First-principles data

r2SCAN predicts that the (11-20) face of AuBiCuSn [P3m1, no. 156] (thickness t = 6.5 Å) has a calculated energy band gap of 0.00 eV.
r2SCAN gives BaN₂Si [I-42d, no. 122] a volume per atom of 14.4 A^3/atom. When BaN2Si (Cmce) is measured, the volume is 15.09 Å³/atom (150 K, diffraction).
optB88-vdW gives a neutral H interstitial in InGa3AsSb3 [R3m] (32-atom cell) a N(E) within ~0.4 eV of E_F of 0.131 states/eV per atom.
optB88-vdW predicts that Cu₃Pt₅ [R-3m, no. 166] has a N(E) within ~0.4 eV of E_F of 0.780 states/eV per atom.
PET-OMat-S (machine-learned potential) gives Mn5Fe3Co4Sn2Si2 [I-42m] a S-wave velocity of the polycrystalline material of 2.821 km s⁻¹ and an elastic Debye temperature θ_D of 407.2 K.
PBEsol gives Cu₃Pd₄Pt [Pmma, no. 51] a N(E) within ~0.4 eV of E_F of 0.937 states/eV per atom.
vdW-DF2 gives the (10-10) face of GaInNi₄Zr₂ [P-3m1, no. 164] (thickness t = 3.6 Å) an electron work function of 4.12 eV.
N12 gives O₃TiV [R-3, no. 148] a maximum site-projected spin moment of 1.892 μ_B.
PBEsol gives Yb4Ni8Sn3Pb [P4/mmm] a ΔE_f of -0.20 eV atom⁻¹.
PBEsol predicts that ordered InP₀.₅Sb₀.₅ [I-42d, no. 122] has an elastic tensor component C44 of 34.14 GPa, a Voigt-Reuss-Hill Poisson ratio ν_VRH of 0.292, an empirically estimated Vickers hardness of 3.860 GPa, a polycrystalline longitudinal sound velocity of 4.028 km s⁻¹, a S-wave velocity of the polycrystalline material of 2.184 km s⁻¹ and an elastic Debye temperature θ_D of 234.5 K.
BLYP gives the neutral lead vacancy (site 2 of 2) in Cd₂Cs₃Pb₂Rb [Pm, no. 6] (32-atom host supercell) a calculated widest gap in the density of states around E_F of 0.217 eV and a calculated energy gap between occupied and unoccupied states of 0.000 eV.
HSE06 gives a bromine-for-selenium substitution in a sheet of ordered GeSe₀.₅Te₀.₅ (+0.75% in-plane biaxial strain, 11.1% Br doping) a calculated widest gap in the density of states around E_F of 0.985 eV and a calculated energy gap between occupied and unoccupied states of 0.000 eV.